Calculated properties

Within r2SCAN+rVV10, orthorhombic Pb$_{15}$TiO$_{17}$ [Pmm2] is found to have a density of 9.25 g/cc, an energy relative to competing phases of 5 meV atom⁻¹ and an atomisation energy per atom of 4.49 eV atom⁻¹. CaCdF4 [I41/amd] was studied in HSE, where its calculated band gap equals 6.63 eV. Within HSE, β-Li$_3$VO$_4$ is found to have a volume per atom of 10.5 Å³/atom. Experiment gives Li3VO4 (Pmn21) a volume of 10.65 Å³/atom (diffraction). ilmenite-type ZnTiO3 [R-3] was studied in Meep, on r2SCAN with the gap of HSE06, where its metalens zone efficiency at 532 nm equals 43 %. Bi2TeSe2 [Pnma] was studied in r2SCAN+rVV10, where its calculated band gap equals 0.99 eV. Experiment gives Bi2TeSe2 (alloy, R-3m) a band gap of 0.25 eV (ARPES at 10-80 K). Within HSE, corundum-type Mg$_4$Ta$_2$O$_9$ is found to have an enthalpy of formation of -2.93 eV atom⁻¹. orthorhombic AgPS [Pnma] was studied in HSE, where its calculated band gap equals 0.87 eV. orthorhombic Ba$_4$GaTaO$_8$ [Cmmm] was studied in HSE, where its calculated minimum direct band gap equals 4.87 eV, its density equals 7.05 g/cc and its energy relative to competing phases equals 1 meV atom⁻¹. NaV3O7 [C2] was studied in HSE06, on the structure from r2SCAN+U, where its electronic dielectric constant equals 4.39. Within r²SCAN, triclinic GdMoO$_4$Br [P-1] is found to have a volume per atom of 18.1 Å³/atom. the monoclinic FeRh$_6$B$_3$(110) surface [Cm] was studied in r²SCAN, where its surface energy γ equals 2.10 J/m2. Within r²SCAN, orthorhombic As$_2$SO$_6$ [P2$_1$2$_1$2] is found to have an ε$_∞$ (r2SCAN) of 3.28. monoclinic In$_3$MoO$_7$ [P2$_1$] was studied in r2SCAN+U (remark: without LO-TO splitting), where its highest Γ-point phonon frequency equals 894 1/cm. Within AMSET without the carriers' screening of phonons (r2SCAN's bands fitted to HSE06's, with spin-orbit coupling), tetragonal Li$_2$CaGeO$_4$ [I-42m] is found to have a μ$_n$ at 600 K from AMSET of 11 cm²/(V s), a maximum n-type power factor at 600 K (AMSET) of 1.5 μW/(cm K²), a Seebeck coefficient calculated with AMSET at 600 K and an electron concentration of 10¹⁹ cm⁻³ of -260 μV K⁻¹, a peak dimensionless figure of merit for electron carriers at 600 K with an assumed phonon thermal conductivity κ$_{ph}$ of 0.08, an electron drift mobility along the second-best axis at T = 600 K from AMSET of 11 cm²/(V s) and a polar optical phonon scattering rate of electrons in the pure crystal at 600 K of 281.1 per ps. orthorhombic Ti$_7$Ge$_3$O$_{20}$ [Cmmm] was studied in HSE, where its calculated minimum direct band gap equals 3.04 eV and its calculated E$_{gap}$ with SO coupling equals 3.04 eV. Within r²SCAN, tetragonal V$_2$Al$_3$ [P4/m] is found to have a density of 4.25 g/cc, an energy relative to competing phases of 59 meV atom⁻¹ and a density of states at the Fermi level of 0.66 per eV per atom. vacancy-ordered double perovskite Rb$_2$SnCl$_6$ was studied in Boltzmann equation in r2SCAN, where its mode-averaged phonon linewidth normalized by frequency at 300 K with the r2SCAN meta-GGA equals 16.3 %. Within r2SCAN+rVV10, tetragonal Sr$_4$CaTe$_5$ [I4/m] is found to have a volume per atom of 36.0 Å³/atom. cubic Dy$_2$CoGa$_6$ [Fm-3m] was studied in Meep, on r2SCAN, where its wire-grid polarizer extinction ratio at 193 nm equals 16.6 dB and its wire-grid polarizer transmittance at 193 nm equals 34 %. monoclinic Mn$_3$Ga$_2$Al$_2$ [C2/m] was studied in r²SCAN, where its incompressibility equals 99 GPa. Within r²SCAN, the (401) surface of TlSb [C2/m] is found to have a workfunction of 3.76 eV. the trigonal Co$_2$Ga$_3$(02-21) surface [P-3m1] (without spin polarization) was studied in LDA, where its surface energy γ equals 1.85 J/m2. Cd5Te4Se [I-4] was studied in r2SCAN+rVV10, where its hole effective mass in the heaviest direction equals 0.64 m_0, its splitting between the top two valence bands at the VBM equals 0.00 eV, its minimum VB1–VB2 splitting over states near the VBM equals 0.00 eV and its abs(E$_v$↑ − E$_v$↓) equals 0.00 eV. Within phonons alone in r2SCAN, at 300 K, rhombohedral Cu$_5$Ge [R32] is found to have an electron MFP at 300 K (r²SCAN, incl. SOC correction if any) of 12.9 nm and a r2SCAN electron-phonon resistivity at 300 K, SOC-corrected where applicable of 9.06 μΩ cm.